When cubic spinel ZnGa2O4 (uniaxial strain ε = +1.2% along [111]) is calculated with LDA, the V/N is 10.2 Å³/atom.
We ran rev-vdW-DF2 on matlockite-type BaFCl (P4/nmm) and found that its V/N is 23.0 Å³/atom. When it is measured, the volume is 23.25 Å³/atom (diffraction).
When ordered Cd0.75Zn0.25Se (P3m1) is calculated with GGA-PBE, the V/N is 28.3 Å³/atom.
When wurtzite CdTe (P63mc) is calculated with SevenNet-l3i5 (machine-learned potential), the V/N is 36.4 Å³/atom. In experiments on CdTe (F-43m), the volume is 34.01 Å³/atom (diffraction).
We ran GGA-PBEsol on defect chalcopyrite ZnIn2Se4 (+1% (001) biaxial strain) and found that its V/N is 26.7 Å³/atom. Measurements on unstrained ZnIn2Se4 (I-4) find a volume of 26.60 Å³/atom (diffraction).
When PbTiSe3 (Amm2) is calculated with GGA-PBE, the V/N is 28.1 Å³/atom.
We ran GGA-PBEsol on SnSSe (R3m) (uniaxial strain ε = +1.6% along [1-100]) and found that its V/N is 25.0 Å³/atom.
When Lu2CdS4 (Fd-3m) is calculated with GGA-PBE, the V/N is 24.5 Å³/atom. Experimentally, it has a volume of 23.41 Å³/atom (diffraction).
When ordered W0.5Mo0.5 (Cmmm) is calculated with RPBE, the V/N is 16.1 Å³/atom.
We ran GGA-PBEsol on ordered Sn0.5Ge0.5 (I-4m2) and found that its V/N is 22.6 Å³/atom.
When InSnTe2 (P4/mmm) is calculated with TPSS, the V/N is 31.5 Å³/atom.
When A15 Mo3Ga (Pm-3n) is calculated with PET-MAD-S 1.6 (machine-learned potential), the V/N is 15.1 Å³/atom. Experimentally, it has a volume of 15.11 Å³/atom (300 K, diffraction).
We ran MEAM (force field) on 2H-AlN (+3.6% (0001) biaxial strain) and found that its V/N is 10.7 Å³/atom. Experimentally, unstrained AlN (P63mc) has a volume of 10.43 Å³/atom (diffraction).
When Rb2PtC2 (P-3m1) is calculated with r²SCAN, the V/N is 26.3 Å³/atom. In experiments on Rb2PtC2 (P-3m1), the volume is 26.08 Å³/atom (diffraction).
When TaSi4Ge5 (Cm) is calculated with PET-OMat-S (machine-learned potential), the V/N is 22.9 Å³/atom.
When PtNi3SiGe3 (Pm) is calculated with GGA-PBE, the V/N is 14.2 Å³/atom.